Calculated properties

PBEsol, harmonic predicts that TiVH<sub>3</sub> (space group P4/nmm, no. 129) (element: H) has a lowest Γ-point optical phonon frequency (PBEsol, negative if imaginary) of 170 cm-1, a highest zone-centre vibrational frequency in PBEsol neglecting LO–TO splitting of 1398 cm-1, a min ω<sub>ph</sub>(q) over cell-doubling q (PBEsol, < 0 if imaginary) of 84 cm-1, a most negative imaginary-mode wavenumber calculated with the PBEsol functional (0 if none) of 0 cm-1, an ω<sub>max</sub> (PBEsol phonons) of 1437 cm-1 and a mean vibrational frequency calculated with the PBEsol functional of 867 cm-1. PBEsol, harmonic predicts that NaPd3Tl5 (space group P6/mmm) (element: Na, at: A) has a lowest Γ-point optical phonon frequency (PBEsol, negative if imaginary) of 32 cm-1, a highest zone-centre vibrational frequency in PBEsol neglecting LO–TO splitting of 206 cm-1, a min ω<sub>ph</sub>(q) over cell-doubling q (PBEsol, < 0 if imaginary) of 2 cm-1, a most negative imaginary-mode wavenumber calculated with the PBEsol functional (0 if none) of 0 cm-1, an ω<sub>max</sub> (PBEsol phonons) of 206 cm-1 and a mean vibrational frequency calculated with the PBEsol functional of 85 cm-1. PBEsol, harmonic gives La3AlCl3 (space group Pm-3m) a lowest Γ-point optical phonon frequency (PBEsol, negative if imaginary) of 72 cm-1, a highest zone-centre vibrational frequency in PBEsol neglecting LO–TO splitting of 274 cm-1, a min ω<sub>ph</sub>(q) over cell-doubling q (PBEsol, < 0 if imaginary) of 44 cm-1, a most negative imaginary-mode wavenumber calculated with the PBEsol functional (0 if none) of 0 cm-1, an ω<sub>max</sub> (PBEsol phonons) of 286 cm-1 and a mean vibrational frequency calculated with the PBEsol functional of 145 cm-1. PBEsol, harmonic predicts that YCoAl<sub>5</sub> (space group P4/mmm, no. 123) (element: Al) has a lowest Γ-point optical phonon frequency (PBEsol, negative if imaginary) of 160 cm-1, a highest zone-centre vibrational frequency in PBEsol neglecting LO–TO splitting of 388 cm-1, a min ω<sub>ph</sub>(q) over cell-doubling q (PBEsol, < 0 if imaginary) of 59 cm-1, a most negative imaginary-mode wavenumber calculated with the PBEsol functional (0 if none) of 0 cm-1, an ω<sub>max</sub> (PBEsol phonons) of 388 cm-1 and a mean vibrational frequency calculated with the PBEsol functional of 238 cm-1. PBEsol, harmonic predicts that SmCd<sub>2</sub> (space group P6/mmm, no. 191) has a lowest Γ-point optical phonon frequency (PBEsol, negative if imaginary) of 71 cm-1, a highest zone-centre vibrational frequency in PBEsol neglecting LO–TO splitting of 149 cm-1, a min ω<sub>ph</sub>(q) over cell-doubling q (PBEsol, < 0 if imaginary) of 40 cm-1, a most negative imaginary-mode wavenumber calculated with the PBEsol functional (0 if none) of 0 cm-1, an ω<sub>max</sub> (PBEsol phonons) of 159 cm-1 and a mean vibrational frequency calculated with the PBEsol functional of 94 cm-1. PBEsol, harmonic gives TiN (element: N) a lowest Γ-point optical phonon frequency (PBEsol, negative if imaginary) of 535 cm-1, a highest zone-centre vibrational frequency in PBEsol neglecting LO–TO splitting of 535 cm-1, a min ω<sub>ph</sub>(q) over cell-doubling q (PBEsol, < 0 if imaginary) of 198 cm-1, a most negative imaginary-mode wavenumber calculated with the PBEsol functional (0 if none) of 0 cm-1, an ω<sub>max</sub> (PBEsol phonons) of 606 cm-1 and a mean vibrational frequency calculated with the PBEsol functional of 400 cm-1. PBEsol, harmonic gives CaZnNF (space group R-3m) (element: Zn) a lowest Γ-point optical phonon frequency (PBEsol, negative if imaginary) of 121 cm-1, a highest zone-centre vibrational frequency in PBEsol neglecting LO–TO splitting of 479 cm-1, a min ω<sub>ph</sub>(q) over cell-doubling q (PBEsol, < 0 if imaginary) of 56 cm-1, a most negative imaginary-mode wavenumber calculated with the PBEsol functional (0 if none) of 0 cm-1, an ω<sub>max</sub> (PBEsol phonons) of 530 cm-1 and a mean vibrational frequency calculated with the PBEsol functional of 271 cm-1. PBEsol, harmonic predicts that RbPb2Cl5 (space group I4/mcm) has a lowest Γ-point optical phonon frequency (PBEsol, negative if imaginary) of 33 cm-1, a highest zone-centre vibrational frequency in PBEsol neglecting LO–TO splitting of 216 cm-1, a min ω<sub>ph</sub>(q) over cell-doubling q (PBEsol, < 0 if imaginary) of 19 cm-1, a most negative imaginary-mode wavenumber calculated with the PBEsol functional (0 if none) of 0 cm-1, an ω<sub>max</sub> (PBEsol phonons) of 224 cm-1 and a mean vibrational frequency calculated with the PBEsol functional of 105 cm-1. PBEsol, harmonic gives LaAg<sub>2</sub>In (space group Fm-3m, no. 225) a lowest Γ-point optical phonon frequency (PBEsol, negative if imaginary) of 81 cm-1, a highest zone-centre vibrational frequency in PBEsol neglecting LO–TO splitting of 135 cm-1, a min ω<sub>ph</sub>(q) over cell-doubling q (PBEsol, < 0 if imaginary) of -16 cm-1, a most negative imaginary-mode wavenumber calculated with the PBEsol functional (0 if none) of -16 cm-1 and an ω<sub>max</sub> (PBEsol phonons) of 145 cm-1. PBEsol, harmonic gives Pt<sub>5</sub>TlP (space group P4/mmm, no. 123) a lowest Γ-point optical phonon frequency (PBEsol, negative if imaginary) of 51 cm-1, a highest zone-centre vibrational frequency in PBEsol neglecting LO–TO splitting of 347 cm-1, a min ω<sub>ph</sub>(q) over cell-doubling q (PBEsol, < 0 if imaginary) of -27 cm-1, a most negative imaginary-mode wavenumber calculated with the PBEsol functional (0 if none) of -27 cm-1 and an ω<sub>max</sub> (PBEsol phonons) of 349 cm-1. PBEsol, harmonic predicts that CsBi<sub>2</sub>F<sub>7</sub> (space group Cmmm, no. 65) has a lowest Γ-point optical phonon frequency (PBEsol, negative if imaginary) of -32 cm-1, a highest zone-centre vibrational frequency in PBEsol neglecting LO–TO splitting of 443 cm-1, a min ω<sub>ph</sub>(q) over cell-doubling q (PBEsol, < 0 if imaginary) of -39 cm-1, a most negative imaginary-mode wavenumber calculated with the PBEsol functional (0 if none) of -39 cm-1 and an ω<sub>max</sub> (PBEsol phonons) of 484 cm-1. PBEsol, harmonic gives Li2CoF4 (space group C2/m) a lowest Γ-point optical phonon frequency (PBEsol, negative if imaginary) of 114 cm-1, a highest zone-centre vibrational frequency in PBEsol neglecting LO–TO splitting of 524 cm-1, a min ω<sub>ph</sub>(q) over cell-doubling q (PBEsol, < 0 if imaginary) of 44 cm-1, a most negative imaginary-mode wavenumber calculated with the PBEsol functional (0 if none) of 0 cm-1, an ω<sub>max</sub> (PBEsol phonons) of 616 cm-1 and a mean vibrational frequency calculated with the PBEsol functional of 292 cm-1. PBEsol, harmonic gives HfVH<sub>3</sub> (space group P4/nmm, no. 129) (element: H) a lowest Γ-point optical phonon frequency (PBEsol, negative if imaginary) of 95 cm-1, a highest zone-centre vibrational frequency in PBEsol neglecting LO–TO splitting of 1367 cm-1, a min ω<sub>ph</sub>(q) over cell-doubling q (PBEsol, < 0 if imaginary) of 48 cm-1, a most negative imaginary-mode wavenumber calculated with the PBEsol functional (0 if none) of 0 cm-1, an ω<sub>max</sub> (PBEsol phonons) of 1401 cm-1 and a mean vibrational frequency calculated with the PBEsol functional of 821 cm-1. PBEsol, harmonic gives ScNb<sub>2</sub>B<sub>4</sub>C (space group R-3m, no. 166) a lowest Γ-point optical phonon frequency (PBEsol, negative if imaginary) of 117 cm-1, a highest zone-centre vibrational frequency in PBEsol neglecting LO–TO splitting of 827 cm-1, a min ω<sub>ph</sub>(q) over cell-doubling q (PBEsol, < 0 if imaginary) of 66 cm-1, a most negative imaginary-mode wavenumber calculated with the PBEsol functional (0 if none) of 0 cm-1, an ω<sub>max</sub> (PBEsol phonons) of 832 cm-1 and a mean vibrational frequency calculated with the PBEsol functional of 477 cm-1. PBEsol, harmonic gives ScAuGe (space group P-6m2, no. 187) (element: Au) a lowest Γ-point optical phonon frequency (PBEsol, negative if imaginary) of 75 cm-1, a highest zone-centre vibrational frequency in PBEsol neglecting LO–TO splitting of 252 cm-1, a min ω<sub>ph</sub>(q) over cell-doubling q (PBEsol, < 0 if imaginary) of 53 cm-1, a most negative imaginary-mode wavenumber calculated with the PBEsol functional (0 if none) of 0 cm-1, an ω<sub>max</sub> (PBEsol phonons) of 255 cm-1 and a mean vibrational frequency calculated with the PBEsol functional of 152 cm-1. PBEsol, harmonic gives Pd2ZrIn (space group Fm-3m) a lowest Γ-point optical phonon frequency (PBEsol, negative if imaginary) of 77 cm-1, a highest zone-centre vibrational frequency in PBEsol neglecting LO–TO splitting of 168 cm-1, a min ω<sub>ph</sub>(q) over cell-doubling q (PBEsol, < 0 if imaginary) of 43 cm-1, an ω of the most unstable phonon (PBEsol, imaginary given as negative, 0 if none) of 0 cm-1, an ω<sub>max</sub> (PBEsol phonons) of 188 cm-1 and a mean vibrational frequency calculated with the PBEsol functional of 116 cm-1. PBEsol, harmonic predicts that LiOH (space group I41/acd) has a lowest Γ-point optical phonon frequency (PBEsol, negative if imaginary) of 138 cm-1, a highest zone-centre vibrational frequency in PBEsol neglecting LO–TO splitting of 3544 cm-1, a min ω<sub>ph</sub>(q) over cell-doubling q (PBEsol, < 0 if imaginary) of 103 cm-1, a most negative imaginary-mode wavenumber calculated with the PBEsol functional (0 if none) of 0 cm-1, an ω<sub>max</sub> (PBEsol phonons) of 3544 cm-1 and a mean vibrational frequency calculated with the PBEsol functional of 787 cm-1. In the lab, LiOH (P4/nmm) shows a highest zone-centre phonon of 3678 cm⁻¹ (powder, infrared absorption). PBEsol, harmonic predicts that Ta<sub>6</sub>BeSn<sub>2</sub> (space group P-62m, no. 189) (element: Sn) has a lowest Γ-point optical phonon frequency (PBEsol, negative if imaginary) of 87 cm-1, a highest zone-centre vibrational frequency in PBEsol neglecting LO–TO splitting of 644 cm-1, a min ω<sub>ph</sub>(q) over cell-doubling q (PBEsol, < 0 if imaginary) of 47 cm-1, a most negative imaginary-mode wavenumber calculated with the PBEsol functional (0 if none) of 0 cm-1, an ω<sub>max</sub> (PBEsol phonons) of 664 cm-1 and a mean vibrational frequency calculated with the PBEsol functional of 187 cm-1. PBEsol, harmonic predicts that LiPt<sub>2</sub>Al (space group I4/mmm, no. 139) has a lowest Γ-point optical phonon frequency (PBEsol, negative if imaginary) of 115 cm-1, a highest zone-centre vibrational frequency in PBEsol neglecting LO–TO splitting of 462 cm-1, a min ω<sub>ph</sub>(q) over cell-doubling q (PBEsol, < 0 if imaginary) of 72 cm-1, a most negative imaginary-mode wavenumber calculated with the PBEsol functional (0 if none) of 0 cm-1, an ω<sub>max</sub> (PBEsol phonons) of 480 cm-1 and a mean vibrational frequency calculated with the PBEsol functional of 243 cm-1. PBEsol, harmonic gives YAgSe<sub>2</sub> (space group P-3m1, no. 164) (element: Ag) a lowest Γ-point optical phonon frequency (PBEsol, negative if imaginary) of 51 cm-1, a highest zone-centre vibrational frequency in PBEsol neglecting LO–TO splitting of 203 cm-1, a min ω<sub>ph</sub>(q) over cell-doubling q (PBEsol, < 0 if imaginary) of 31 cm-1, a most negative imaginary-mode wavenumber calculated with the PBEsol functional (0 if none) of 0 cm-1, an ω<sub>max</sub> (PBEsol phonons) of 234 cm-1 and a mean vibrational frequency calculated with the PBEsol functional of 117 cm-1. PBEsol, harmonic predicts that Gd<sub>2</sub>NiCoO<sub>6</sub> (space group R-3, no. 148) has a lowest Γ-point optical phonon frequency (PBEsol, negative if imaginary) of 63 cm-1, a highest zone-centre vibrational frequency in PBEsol neglecting LO–TO splitting of 602 cm-1, a min ω<sub>ph</sub>(q) over cell-doubling q (PBEsol, < 0 if imaginary) of 21 cm-1, a most negative imaginary-mode wavenumber calculated with the PBEsol functional (0 if none) of 0 cm-1, an ω<sub>max</sub> (PBEsol phonons) of 610 cm-1 and a mean vibrational frequency calculated with the PBEsol functional of 308 cm-1. PBEsol, harmonic gives CaZr3As4 (space group Pm-3m) (element: Zr) a lowest Γ-point optical phonon frequency (PBEsol, negative if imaginary) of 83 cm-1, a highest zone-centre vibrational frequency in PBEsol neglecting LO–TO splitting of 311 cm-1, a min ω<sub>ph</sub>(q) over cell-doubling q (PBEsol, < 0 if imaginary) of 62 cm-1, a most negative imaginary-mode wavenumber calculated with the PBEsol functional (0 if none) of 0 cm-1, an ω<sub>max</sub> (PBEsol phonons) of 313 cm-1 and a mean vibrational frequency calculated with the PBEsol functional of 168 cm-1. PBEsol, harmonic predicts that TiNb2Ge2 (space group P4/mbm) (element: Ge) has a lowest Γ-point optical phonon frequency (PBEsol, negative if imaginary) of 109 cm-1, a highest zone-centre vibrational frequency in PBEsol neglecting LO–TO splitting of 323 cm-1, a min ω<sub>ph</sub>(q) over cell-doubling q (PBEsol, < 0 if imaginary) of 83 cm-1, a most negative imaginary-mode wavenumber calculated with the PBEsol functional (0 if none) of 0 cm-1, an ω<sub>max</sub> (PBEsol phonons) of 323 cm-1 and a mean vibrational frequency calculated with the PBEsol functional of 208 cm-1. PBEsol, harmonic gives Li<sub>2</sub>NiP<sub>2</sub> (space group I-4m2, no. 119) a lowest Γ-point optical phonon frequency (PBEsol, negative if imaginary) of 184 cm-1, a highest zone-centre vibrational frequency in PBEsol neglecting LO–TO splitting of 543 cm-1, a min ω<sub>ph</sub>(q) over cell-doubling q (PBEsol, < 0 if imaginary) of 92 cm-1, a most negative imaginary-mode wavenumber calculated with the PBEsol functional (0 if none) of 0 cm-1, an ω<sub>max</sub> (PBEsol phonons) of 564 cm-1 and a mean vibrational frequency calculated with the PBEsol functional of 286 cm-1.